Simulation summary

Cu2BiLaO4 (P-3m1) by DFT-HSE06 → theoretical band gap E_g 2.2 eV
Pd12Mo (Im-3) by PET-OMat-S (machine-learned potential) → atomic volume 16 Å³/atom
Sn2Al4IrCe (P4/mmm) by DFT-PBEsol → near-E_F spin polarization 60.30 %, largest local magnetic moment (spin contribution) 0.846 μ_B
BiAgCs2Cl6 double perovskite (Fm-3m) by GLLB-SC → theoretical E_g^dir 4.296 eV
Pd4Pt2ZrHf (P4/mmm) by TPSS (remark: doubtful: it includes the strain energy of another functional's geometry) → enthalpy of formation -0.9 eV per atom
InMn4Ti (F-43m) by MS-B86bl (remark: doubtful) → enthalpy of formation 0.1 eV per atom
Ga2ReTi2 (P4/mbm) by PET-OMat-S (machine-learned potential) (remark: without LO-TO splitting) → maximum zone-center phonon frequency (no LO-TO splitting) 360 cm-1
C28H12F4N4O2S2 (P-1), at 1 GPa by r2SCAN+D3(BJ) (remark: doubtful: the cell isn't fully relaxed) → atomic volume 10 Å³/atom [measured: C28H12F4N4O2S2 (P-1) at ambient pressure: volume 11.58 Å³/atom (298 K, diffraction)]
ThFe2Si2 (I4/mmm), -2.4% uniaxial strain along [100] by DFT-PBEsol (remark: without LO-TO splitting) → maximum zone-center phonon frequency (no LO-TO splitting) 437 cm-1
ordered Zr2Al0.5In0.5 (Pmma) by DFT-r2SCAN → calculated density 6.527 g/cm³, average distance from each atom to its closest neighbor 2.905 Å
SrB6 (Pm-3m) by DFT-PBEsol → bulk modulus B 152 GPa
Al2Ga3P4Sb (Imm2) by PET-OMAD-S (machine-learned potential) → atomic volume 22 Å³/atom
MnCo3Pd2Ni2 (P-4m2) by DFT-HSE06 → density of electronic states g(E) within roughly 0.2 eV on either side of the Fermi level 0.377 states/eV per atom, near-E_F spin polarization -40.45 %, largest local magnetic moment (spin contribution) 4.027 μ_B
Ti5In3 (Cmmm) by HISS → density of electronic states g(E) within roughly 0.2 eV on either side of the Fermi level 0.717 states/eV per atom
Mo3S4Se2 (Cm) by OFR2 → harmonic mean of the directional hole effective masses 0.884 m0
Pt7Nb6 (R-3m) by PET-OMat-S (machine-learned potential) → bulk modulus B 217 GPa
Hg2Mg2S3Se (R3m) by mBJ → harmonic mean of the directional hole effective masses 0.475 m0, median energy of optical excitations 6.694 eV
C10H6F6N2O2 (P-1) by rVV10 → atomic volume 10 Å³/atom [measured: volume 10.64 Å³/atom (294 K, diffraction)]
NbAlBa2O6 (Fm-3m), -1% biaxial strain in the (111) plane by SevenNet-l3i5+D3(BJ) (machine-learned potential) → atomic volume 13 Å³/atom
Sn4PbCdSe6 (C2/m) by DFT-r2SCAN → atomic volume 27 Å³/atom
AgSn2InTe4 (P2/m), +3% biaxial strain in the (100) plane by LAK → density of electronic states g(E) within roughly 0.2 eV on either side of the Fermi level 0.355 states/eV per atom
Ni2MoMnTi4 (P4/mmm) by DFT-r2SCAN → calculated density 6.878 g/cm³, average distance from each atom to its closest neighbor 2.616 Å, lattice parameter a 4.324 Å, c-axis length 5.937 Å, average Mn-site bond length (8 nearest neighbors) 2.610 Å
MgCd2Zn4Te7 (R3m), +0.75% biaxial strain in the (0001) plane by DFT-r2SCAN → effective mass of electrons 0.12 m0
Fe4Pd3Pt (I4/mmm), spins alternating (001) planes by DFT-PBEsol → atomic volume 13 Å³/atom